First-principles data

At the PBEsol level, SmN (Fm-3m) shows a C44 of 82.61 GPa, a largest local spin magnetic moment μ$_{spin}$ of 5.037 Bohr magnetons, a Voigt-Reuss-Hill Poisson ratio ν$_{VRH}$ of 0.241, a v$_{L}$ (polycrystal) of 5.348 km s⁻¹, a polycrystalline shear wave velocity of 3.125 km s⁻¹ and a Debye temperature (elastic) of 416.1 K. In the lab, SmN (Fm-3m) shows an ordered moment of 0.035 μB (for Sm).
According to PET-MAD-S 1.6 (machine-learned potential), TaNb$_{2}$Mo$_{5}$ (I4/mmm, #139) has a C44 of 61.39 GPa, a Voigt-Reuss-Hill Poisson ratio ν$_{VRH}$ of 0.303, a v$_{L}$ (polycrystal) of 4.980 km s⁻¹, a polycrystalline shear wave velocity of 2.645 km s⁻¹ and a Debye temperature (elastic) of 345.6 K.
According to r2SCAN+D3(BJ), 3R-tungsten diselenide has a C44 of 15.37 GPa and a Voigt-Reuss-Hill Poisson ratio ν$_{VRH}$ of 0.217.
According to PET-OMAD-S (machine-learned potential), Ba$_{3}$As$_{2}$Sb (P-62m, #189) has a C44 of 17.09 GPa, a Voigt-Reuss-Hill Poisson ratio ν$_{VRH}$ of 0.300, a v$_{L}$ (polycrystal) of 3.160 km s⁻¹, a polycrystalline shear wave velocity of 1.689 km s⁻¹ and a Debye temperature (elastic) of 168.3 K.
At the PET-MAD-S 1.6 (machine-learned potential) level, MgHg$_{3}$S$_{3}$Se (R3m, #160) shows a C44 of 13.47 GPa, a Voigt-Reuss-Hill Poisson ratio ν$_{VRH}$ of 0.374, a v$_{L}$ (polycrystal) of 3.362 km s⁻¹, a polycrystalline shear wave velocity of 1.507 km s⁻¹ and a Debye temperature (elastic) of 170.5 K.
At the PET-OMat-S (machine-learned potential) level, Ni8Al (I4/mmm) shows a C44 of 124.4 GPa, a Voigt-Reuss-Hill Poisson ratio ν$_{VRH}$ of 0.307, a v$_{L}$ (polycrystal) of 6.113 km s⁻¹, a polycrystalline shear wave velocity of 3.228 km s⁻¹ and a Debye temperature (elastic) of 483.7 K.
At the PET-OMAD-S (machine-learned potential) level, Ag$_{2}$Cu$_{3}$ (P4/nmm, #129) shows a C44 of 71.88 GPa, a Voigt-Reuss-Hill Poisson ratio ν$_{VRH}$ of 0.372, a v$_{L}$ (polycrystal) of 4.290 km s⁻¹, a polycrystalline shear wave velocity of 1.939 km s⁻¹ and a Debye temperature (elastic) of 273.6 K.
At the MEAM (force field) level, MnFe$_{3}$Co$_{3}$ (R3m, #160) shows a C44 of 46.39 GPa, a Voigt-Reuss-Hill Poisson ratio ν$_{VRH}$ of 0.353, a v$_{L}$ (polycrystal) of 5.629 km s⁻¹, a polycrystalline shear wave velocity of 2.680 km s⁻¹ and a Debye temperature (elastic) of 397.0 K.
At the EAM (force field) level, Fe6Co2PtNi (P4mm) (remark: doubtful: it relaxed to a cell whose proportions differ from the given one's by over 8%) shows a C44 of 121.5 GPa and a Voigt-Reuss-Hill Poisson ratio ν$_{VRH}$ of 0.331.
According to SevenNet-l3i5 (machine-learned potential), Ti$_{5}$RhCo$_{4}$ (P4/mmm, #123) has a C44 of 39.22 GPa, a Voigt-Reuss-Hill Poisson ratio ν$_{VRH}$ of 0.409, a v$_{L}$ (polycrystal) of 5.519 km s⁻¹, a polycrystalline shear wave velocity of 2.162 km s⁻¹ and a Debye temperature (elastic) of 306.0 K.
According to SevenNet-0 (machine-learned potential), NbC (niobium carbide) (Amm2, #38) has a C44 of 85.78 GPa, a Voigt-Reuss-Hill Poisson ratio ν$_{VRH}$ of 0.302, a v$_{L}$ (polycrystal) of 7.332 km s⁻¹, a polycrystalline shear wave velocity of 3.904 km s⁻¹ and a Debye temperature (elastic) of 568.9 K. Experiment gives NbC (Fm-3m) a Debye temperature of 790 K (calorimetric, T³ term of the low-temperature heat capacity). Experiment gives NbC (fcc, Fm-3m) a Poisson's ratio of 0.21.
At the MACE-MPA-0 (machine-learned potential) level, Sc$_{3}$Pt$_{2}$Ag$_{3}$ (P-62m, #189) shows a C44 of 34.54 GPa, a Voigt-Reuss-Hill Poisson ratio ν$_{VRH}$ of 0.311, a v$_{L}$ (polycrystal) of 3.721 km s⁻¹, a polycrystalline shear wave velocity of 1.947 km s⁻¹ and a Debye temperature (elastic) of 241.2 K.
At the MACE-MPA-0 (machine-learned potential) level, YZnSbO (P4/nmm, #129) shows a C44 of 14.15 GPa and a Voigt-Reuss-Hill Poisson ratio ν$_{VRH}$ of 0.370.
At the PET-OMAD-S (machine-learned potential) level, In$_{5}$NAs$_{3}$Sb (R3m, #160) shows a C44 of 15.94 GPa, a Voigt-Reuss-Hill Poisson ratio ν$_{VRH}$ of 0.350, a calculated Vickers hardness (empirical relation) of 2.771 GPa, a v$_{L}$ (polycrystal) of 3.697 km s⁻¹, a polycrystalline shear wave velocity of 1.774 km s⁻¹ and a Debye temperature (elastic) of 198.9 K.
According to MACE-MPA-0 (machine-learned potential), ZnHfN$_{2}$ (I-42d, #122) has a C44 of 50.89 GPa, a Voigt-Reuss-Hill Poisson ratio ν$_{VRH}$ of 0.340, a v$_{L}$ (polycrystal) of 4.373 km s⁻¹, a polycrystalline shear wave velocity of 2.151 km s⁻¹ and a Debye temperature (elastic) of 300.2 K.
According to SevenNet-0 (machine-learned potential), MnFe$_{2}$PdNi$_{2}$ (P4/mmm, #123) has a C44 of 78.02 GPa, a Voigt-Reuss-Hill Poisson ratio ν$_{VRH}$ of 0.313, a v$_{L}$ (polycrystal) of 4.888 km s⁻¹, a polycrystalline shear wave velocity of 2.550 km s⁻¹ and a Debye temperature (elastic) of 366.8 K.